We ran DFT (PBEsol) on Ta6Co6Si (R-3m) and found that its volume per atom is 13.3 Å3/atom.
We ran r2SCAN meta-GGA on CdTlAs (Pnma, No. 62) and found that its K_0 is 45 GPa.
We ran HSE06 hybrid DFT on W3As4Se12 (P31m) and found that its calculated lowest direct bandgap is 0.93 eV and its calculated fundamental gap including spin–orbit effects is 0.78 eV.
We ran HSE06 hybrid DFT on aluminum oxide hydroxide (Pmn2_1, No. 31) and found that its calculated band gap E_g is 7.88 eV.
We ran r2SCAN meta-GGA on SiB2CS2 (P3m1) and found that its density is 2.65 g cm⁻³, its signed distance to the hull of all other phases (positive above) is 53 meV atom⁻¹ and its atomization energy per atom is 5.50 eV/atom.
When AlGe (P-1, No. 2) is calculated with r2SCAN meta-GGA, the volume per atom is 19.7 Å3/atom.
We ran r²SCAN+rVV10 on ErY3Cu4Ge4 (Pm, No. 6) and found that its shear modulus of elasticity is 53 GPa and its E is 134 GPa.
We ran r2SCAN meta-GGA on BaTi5GaN2 (P-1, No. 2) and found that its density is 4.80 g cm⁻³, its signed distance to the hull of all other phases (positive above) is 91 meV atom⁻¹, its atomization energy per atom is 5.26 eV/atom and its density of states at the Fermi energy is 0.60 per eV per atom.
When PtTh2H3O2 (Immm, No. 71) is calculated with r²SCAN+rVV10, the net magnetization is 0.00 μ_B/atom.
When NiPd2F6 (P2_1/c, No. 14) is calculated with r²SCAN+U, the volume per atom is 12.9 Å3/atom.
We ran r²SCAN+U on Co3MnF12 (P-1, No. 2) and found that its K_0 is 33 GPa.
When Y2MgSiO6 (P21/c) is calculated with r²SCAN+U, the density is 5.24 g cm⁻³.
We ran r²SCAN+rVV10 on lanthanum disulphide (P4/nmm, No. 129) (spin-unpolarized) and found that its volume per atom is 22.5 Å3/atom. Experiment gives LaS2 (Pnma) a volume of 22.93 Å³/atom (diffraction).
We ran r2SCAN meta-GGA on NaCaAs (P-62m) and found that its volume per atom is 24.2 Å3/atom.
We ran r2SCAN meta-GGA on the (101) surface plane of Ta2ReSi (P4_2/nbc, No. 133) and found that its surface energy is 2.66 J/m^2.
When Cu15O12(AsO4)2 (P-1) is calculated with r2SCAN meta-GGA, the signed distance to the hull of all other phases (positive above) is 31 meV atom⁻¹.
We ran r2SCAN meta-GGA on CoAgSnGe2 (P3_121, No. 152) (remark: the magnetic order is undecided) and found that its largest local moment is 0.13 Bohr magnetons, its μ_0M is 0.02 T, its magnitude of the spin polarisation of the Fermi-level density of states is 4 % and its energetic preference for ferromagnetism over the lowest-lying alternative ordering is 0.0 meV per magnetic atom.
We ran r²SCAN+U on AgCuNi2Fe2O4(BO3)2 (Pbam) and found that its density is 5.44 g cm⁻³, its signed distance to the hull of all other phases (positive above) is 66 meV atom⁻¹ and its density of states at the Fermi energy is 0.10 per eV per atom.
When CrNbVO6 (P-42_1m, No. 113) is calculated with r²SCAN+U, the ΔH_f is -2.65 eV/atom.
When Ti5Co2NiC5 (Pmma) is calculated with DFT (PBEsol), the ΔH_f is -0.63 eV/atom.
When Y2Fe3RhGe4 (P-4m2, No. 115) is calculated with DFT (PBEsol), the density is 7.71 g cm⁻³, the signed distance to the hull of all other phases (positive above) is 9 meV atom⁻¹ and the density of states at the Fermi energy is 0.71 per eV per atom.
We ran r2SCAN meta-GGA on La2PdIrO6 (C2/m, No. 12) and found that its volume per atom is 13.5 Å3/atom.
We ran DFT (PBEsol) on CrRu4Ga3 (I4/mmm, No. 139) and found that its calculated band gap E_g is 0.00 eV.
When FeSn2Ge (P-3m1, No. 164) is calculated with r2SCAN meta-GGA, the volume per atom is 25.7 Å3/atom.
We ran r²SCAN+rVV10 on defect chalcopyrite HgGa2Se4 (I-4) and found that its shear modulus of elasticity is 22 GPa and its E is 55 GPa.
When Th3Ga2S2 (Immm, No. 71) is calculated with r2SCAN meta-GGA, the K_0 is 88 GPa.
We ran AFQMC on the volume (with the RPA's size correction) on theta-Al2O3 (C2/m) and found that its V_AFQMC is 9.45 Å3/atom, its AFQMC volume correction is 0.9 % and its B_0 (AFQMC) is 199 GPa. In the lab, it shows a volume of 9.37 Å³/atom (diffraction). In the lab, Al2O3 (phase not stated) shows a bulk modulus of 243 GPa (ceramic).
We ran r²SCANh on Sr9Ga20O34Cl10 (P-3, No. 147) and found that its volume per atom is 15.0 Å3/atom.
When Sr3VO5 (I4/mcm) is calculated with r²SCAN+U, the ΔH_f is -3.01 eV/atom.
We ran r2SCAN meta-GGA on SrNi4Si (C2/m, No. 12) and found that its ΔH_f is -0.31 eV/atom.
We ran optB86b-vdW on Tl2MgTe4 (R-3m, No. 166) and found that its net magnetization is 0.00 μ_B/atom.
We ran r²SCAN+rVV10 on CrZrSe3F (Pnma, No. 62) (remark: the magnetic order is undecided) and found that its largest local moment is 2.90 Bohr magnetons, its μ_0M is 0.00 T and its energetic preference for ferromagnetism over the lowest-lying alternative ordering is -6 meV per magnetic atom.